Simulation summary

According to r²SCAN, Al3As4B2Sb [Imm2] has a mean atomic volume of 20 Å^3/atom.
At the r²SCAN+rVV10 level, MoVGaC [P-3m1] shows a mean atomic volume of 12 Å^3/atom.
At the HSE06 level, AuIn [P21/m] shows a mean atomic volume of 21 Å^3/atom.
At the SevenNet-l3i5 (machine-learned potential) level, NbCoCu4 [F-43m] (+1.5% biaxial strain in the (001) plane) shows a mean atomic volume of 13 Å^3/atom.
At the PET-OMAD-S (machine-learned potential) level, O6Pb3W [Fm-3m] shows a mean atomic volume of 16 Å^3/atom.
At the GAM level, F6K2Ru [P-3m1] shows a mean atomic volume of 16 Å^3/atom.
At the rVV10 level, C2H4O2SSe [Pc] (at 1.5 GPa) shows a mean atomic volume of 11 Å^3/atom. Experiment gives C2H4O2SSe (Pc) at ambient pressure a volume of 11.87 Å³/atom (173 K, diffraction).
According to HSE06+D3, C4H9NO2Te [P-1] has a mean atomic volume of 10 Å^3/atom.
According to PBEsol, Pb3SeTe2 [Cmmm] (at 6 GPa) has a mean atomic volume of 26 Å^3/atom.
According to HSE06+D3, C20H8N2S4 [P21/c] (at 2 GPa) has a mean atomic volume of 11 Å^3/atom. Measurements on C20H8N2S4 (P21/c) at ambient pressure find a volume of 11.75 Å³/atom (173 K, diffraction).
At the PET-MAD-S 1.6 (machine-learned potential) level, Al5AsN3P [Imm2] shows a mean atomic volume of 14 Å^3/atom.
According to HSE06, Pb2ZnWO6 [I4/m] (at 6 GPa) has a mean atomic volume of 12 Å^3/atom.
At the r²SCAN level, InMn5 [Cmmm] (remark: doubtful: it relaxed to a cell whose proportions differ from the given one's by over 8%) shows a mean atomic volume of 16 Å^3/atom.
According to PBEsol, AlGeLaPt [Cmcm] (+2% uniaxial deformation along [010]) has a mean atomic volume of 21 Å^3/atom.
According to SCAN, F6MnSr [P312] has a mean atomic volume of 15 Å^3/atom.
According to r²SCAN, Fe2MnPd [Fm-3m] (at 20 GPa) (remark: doubtful) has a mean atomic volume of 12 Å^3/atom.
According to MACE-MPA-0 (machine-learned potential), Al2GaInSb4 [P222] has a mean atomic volume of 25 Å^3/atom.
At the MACE-MPA-0 (machine-learned potential) level, Cr8Ta [I4/mmm] shows a mean atomic volume of 13 Å^3/atom.
According to r²SCAN, AuHfZn4 [F-43m] has a mean atomic volume of 16 Å^3/atom.
At the r²SCAN level, Mo5Ti3 [P4/mmm] (under biaxial strain of -2.4% in the (110) plane) shows a mean atomic volume of 15 Å^3/atom.
At the rev-vdW-DF2 level, InNbS3 [P21/m] shows a mean atomic volume of 20 Å^3/atom.
At the PBEsol level, YPdGa [P-62m] (-1.6% biaxial strain in the (0001) plane) shows a mean atomic volume of 19 Å^3/atom.
According to PBEsol, CuPd5 [P4/mmm] has a mean atomic volume of 14 Å^3/atom.
According to r²SCAN+D3(BJ), AsCl2SbTe2 [Cm] has a mean atomic volume of 29 Å^3/atom.